{"compound": "LiCa₂P", "space_group": "P6₃/mmc", "method": "r2SCAN", "atomic volume [Å³/atom]": 26}
{"compound": "Ni2GaO4", "space_group": "Fd-3m", "method": "r2SCAN+U", "atomic volume [Å³/atom]": 10}
{"compound": "Mn₂TlAs₂", "space_group": "I4/mmm", "method": "r2SCAN", "atomic volume [Å³/atom]": 22}
{"compound": "PrB₂O₄Cl", "space_group": "P1̄", "method": "r2SCAN+rVV10", "atomic volume [Å³/atom]": 13, "expt.": "volume 13.12 Å³/atom (diffraction)"}
{"compound": "CsScO₂", "space_group": "P6₃/mmc", "method": "r2SCAN", "atomic volume [Å³/atom]": 16}
{"compound": "Sr(OH)F", "space_group": "Cm", "method": "r2SCAN+rVV10", "atomic volume [Å³/atom]": 12}
{"compound": "Np₂Se₅", "space_group": "P4₂/nmc", "method": "r2SCAN", "atomic volume [Å³/atom]": 24, "expt.": "volume 22.57 Å³/atom (100 K, diffraction)"}
{"compound": "KBiThS4", "space_group": "Cmc21", "method": "r2SCAN+rVV10", "atomic volume [Å³/atom]": 28}
{"compound": "CoBeP", "space_group": "Pnma", "method": "PBE", "atomic volume [Å³/atom]": 11}
{"compound": "RaYMn₂O₅", "space_group": "P4/mmm", "method": "r2SCAN", "atomic volume [Å³/atom]": 13}
{"compound": "Li2ZnGe", "space_group": "F-43m", "method": "PBE", "atomic volume [Å³/atom]": 15, "expt.": "volume 14.28 Å³/atom (diffraction)"}
{"compound": "Ba2SrInO", "space_group": "P4/mmm", "method": "PBEsol", "atomic volume [Å³/atom]": 30}